Simulation summary

PBE+D3(BJ) gives Mo$_2$Se$_3$Te (P3m1) (under biaxial strain of -3% in the (0001) plane) a strain normal to the (0001) plane of 1.321 %.
PBE gives Ru$_2$Co$_3$Cu$_5$ (P$\bar{6}$m2) (under biaxial strain of +2% in the (10$\bar{1}$0) plane) a density of states within about 0.2 eV of the Fermi level of 0.829 states/eV per atom, a spin polarisation near the Fermi level of -14.70 %, a largest spin moment on one atom of 1.469 μB, an energy relative to the unstrained cell of 7.649 meV/atom and a mean in-plane stress, positive in tension of 5.512 GPa.
PBEsol gives La2GaAl2As (Imm2) (+1.6% biaxial strain in the (001) plane) a longest distance from As to its first shell of neighbours of 2.530 Å and a strain normal to the (001) plane of -0.968 %.
LDA+SOC predicts that MgHgCl4 (P-4m2) (remark: doubtful: it includes the strain energy of another functional's geometry) has a formation energy of -1.3 eV per atom.
PW91 predicts that Li$_2$Mg$_2$CO (R3m) has a calculated band gap of 0.0 eV.
PET-OMat-S (machine-learned potential) predicts that W$_2$MoSi$_6$ (C222) (under biaxial strain of -1% in the (001) plane) has a lowest optical phonon at the zone centre (negative if imaginary) of 143.1 cm⁻¹.
MACE-MPA-0 (machine-learned potential) predicts that O6RuSnSr2 (#87) ((001) plane strained biaxially by +0.8%) has a volume of 13 Å³ per atom.
rev-vdW-DF2 predicts that Nb$_2$WMoSe$_8$ (Pmm2) (under biaxial strain of +0.5% in the (010) plane) has a density of states within about 0.4 eV of the Fermi level of 0.561 states/eV per atom, an energy relative to the unstrained cell of 0.715 meV/atom and a mean in-plane stress, positive in tension of 0.980 GPa.
r2SCAN predicts that B1 cesium chloride (uniaxial strain ε = -1% along [110]) has a calculated band gap of 5.5 eV. In the lab, unstrained CsCl (Pm-3m) shows a band gap of 8.3 eV.
PBE+D3(BJ) gives Sb2Cl3Br3 (Pm) a mean distance from the Sb site to its 6 nearest neighbours of 2.764 Å.
MACE-MPA-0 (machine-learned potential) predicts that MnFe2Ni9 (Cmmm) has a volume of 11 Å³ per atom.
PBE gives low cristobalite (silicon dioxide) a volume of 15 Å³ per atom. Experimentally, SiO2 (P41212) has a volume of 14.27 Å³/atom (296 K, diffraction).
HSE06@PBE predicts that ZnB2I8 (P-3m1, no. 164) has a calculated smallest direct gap of 1.117 eV.
rev-vdW-DF2 predicts that Ge$_2$Si$_5$C$_5$ (P3m1) has a lattice constant a of 2.972 Å, a lattice constant c of 21.33 Å, a density of 3.518 g/cm³ and a mean distance to the nearest neighbour of 2.042 Å.
PET-OMat-S (machine-learned potential) gives Sb$_3$O$_7$F (Cmmm) (under biaxial strain of +2% in the (010) plane) an energy relative to the unstrained cell of 12.84 meV/atom and a mean in-plane stress, positive in tension of 7.871 GPa.
r2SCAN gives B2 TiPt (remark: doubtful: it includes the strain energy of another functional's geometry) a formation energy of -0.8 eV per atom.
PET-OMAD-S (machine-learned potential) gives HfIn3N4 (Pm-3m) (on the lattice of HfTi3N4) a shear modulus (Hill average) of 141.4 GPa, a Young's modulus (Hill average) of 388.0 GPa, an elastic constant C11 of 913.1 GPa, an elastic constant C12 of 300.5 GPa and an elastic constant C44 of 79.31 GPa.
PBE predicts that MnNi$_4$In (P6$_3$mc) has a calculated gap between filled and empty bands at the mesh's k-points, which can be wider than the band gap (0 if under 0.1 eV) of 0.00 eV.
PBE gives HfZrN2 (Amm2) a calculated band gap of 0.0 eV.
PBE+D3(BJ) predicts that Ga5Al3Se6S2 (P3m1) (-1% biaxial strain in the (0001) plane) has a lattice constant a of 3.681 Å, a lattice constant c of 32.03 Å, a density of 4.275 g/cm³, a mean distance to the nearest neighbour of 2.429 Å, a shortest distance from Al to its first shell of neighbours of 2.436 Å and a longest distance from Al to its first shell of neighbours of 2.563 Å.
r2SCAN gives RuCo$_2$NiSi$_8$ (Pmmm) a lattice constant a of 3.754 Å, a lattice constant b of 5.563 Å, a lattice constant c of 7.570 Å, a density of 5.276 g/cm³, a mean distance to the nearest neighbour of 2.315 Å and a shortest distance from Ru to its first shell of neighbours of 2.421 Å.
LAK predicts that Pb3TeO6 (Cmcm) (on the lattice of Pb3SeO6) has a calculated band gap of 0.9 eV.
PET-OMat-S (machine-learned potential) gives GaAsP2Se6 (P21) (-2% biaxial strain in the (100) plane) a volume of 27 Å³ per atom.
PBE+D3(BJ) gives HfPt3S8 (C2/m) (on the lattice of HfPt3Se8) a bulk modulus of 19 GPa.